First-principles data

At the PBEsol level, LaCu2Ag3 in P6/mmm, No. 191 shows a density of states within about 0.2 eV of the Fermi level of 0.676 states/eV per atom, a shear modulus (Hill average) of 33.63 GPa, a Young's modulus (Hill average) of 90.77 GPa, an elastic constant C11 of 147.1 GPa, an elastic constant C12 of 77.63 GPa and an elastic constant C13 of 78.11 GPa.

At the LAK level, Mo7Ir in Pm-3, No. 200 (using the Ta7Ir cell parameters) (remark: doubtful) shows a density of states within about 0.2 eV of the Fermi level of 0.848 states/eV per atom.

At the HSE06 level, HfAgGa in P-6m2, No. 187 shows a density of states within about 0.2 eV of the Fermi level of 0.402 states/eV per atom and a mean Fermi velocity of 6.040 10⁵ m/s.

According to N12-SX, NiAuPb2 in P-3m1, No. 164 ((10-10) biaxial strain, ε = -2.4%) has a density of states within about 0.2 eV of the Fermi level of 0.385 states/eV per atom and a mean Fermi velocity of 10.12 10⁵ m/s.

According to AM05, Hf2CrN3 in Immm, No. 71 has a density of states within about 0.2 eV of the Fermi level of 0.308 states/eV per atom, a spin polarisation near the Fermi level of -21.95 % and a largest spin moment on one atom of 2.383 μB.

At the LDA level, infinite-layer CaCuO2 ([110] axis strained uniaxially by +0.75%) shows a density of states within about 0.2 eV of the Fermi level of 0.173 states/eV per atom, a mean Fermi velocity of 6.724 10⁵ m/s, an energy relative to the unstrained cell of 0.587 meV/atom and a uniaxial stress, positive in tension of 2.500 GPa.

At the HSE06 level, B19 MoPt ((010) biaxial strain, ε = -2.4%) shows a density of states within about 0.2 eV of the Fermi level of 0.445 states/eV per atom, a mean Fermi velocity of 5.133 10⁵ m/s, an energy relative to the unstrained cell of 39.17 meV/atom and a mean in-plane stress, positive in tension of -17.51 GPa.

At the r2SCAN level, NbO in Pm-3m shows a density of states within about 0.2 eV of the Fermi level of 0.333 states/eV per atom.

According to vdW-DF3-opt1, WMoVCrC2 in P4mm, No. 99 has a density of states within about 0.2 eV of the Fermi level of 0.459 states/eV per atom.

According to r2SCAN, ScTi2Si2 in P4/mbm, No. 127 has a density of states within about 0.2 eV of the Fermi level of 1.015 states/eV per atom.

According to AM05, Ta4WMoAg2 in Amm2, No. 38 (using the Ta4WMoRu2 cell parameters) has a density of states within about 0.2 eV of the Fermi level of 0.758 states/eV per atom.

According to MS-PBEl, LaAuGa2 in R-3m, No. 166 has a density of states within about 0.2 eV of the Fermi level of 0.460 states/eV per atom and a mean Fermi velocity of 5.772 10⁵ m/s.

At the r2SCAN level, ZrHf2Ru in P4mm, No. 99 (using the ZrTa2Ru cell parameters) shows a density of states within about 0.2 eV of the Fermi level of 0.942 states/eV per atom, a mean Fermi velocity of 4.074 10⁵ m/s, a Drude plasma energy (mean over directions) of 5.209 eV, a Drude plasma energy (in the basal plane) of 5.567 eV, a Drude plasma energy (along c) of 4.404 eV and a resistivity times mean free path, ρλ (mean over directions) of 8.461 10⁻¹⁶ Ω m².

At the PBEsol level, NaRhF6 in R-3, No. 148 ((0001) biaxial strain, ε = -2.4%) shows a density of states within about 0.2 eV of the Fermi level of 0.902 states/eV per atom, a spin polarisation near the Fermi level of -100 %, a largest spin moment on one atom of 1.031 μB, an energy relative to the unstrained cell of 0.221 meV/atom and a mean in-plane stress, positive in tension of -0.182 GPa.

According to vdW-DF3-opt1, AuAsTe4 in C2/m, No. 12 ([100] axis strained uniaxially by +1.5%) has a density of states within about 0.2 eV of the Fermi level of 0.520 states/eV per atom, an energy relative to the unstrained cell of 0.707 meV/atom and a uniaxial stress, positive in tension of 0.572 GPa.

According to AM05, Pd in Fm-3m, No. 225 has a density of states within about 0.2 eV of the Fermi level of 2.222 states/eV per atom, a mean Fermi velocity of 2.984 10⁵ m/s, a Drude plasma energy (mean over directions) of 7.476 eV and a resistivity times mean free path, ρλ (mean over directions) of 4.021 10⁻¹⁶ Ω m². Experiment gives Pd (Fm-3m) a plasma energy of 5.46 eV (Drude fit by eye to infrared optical constants).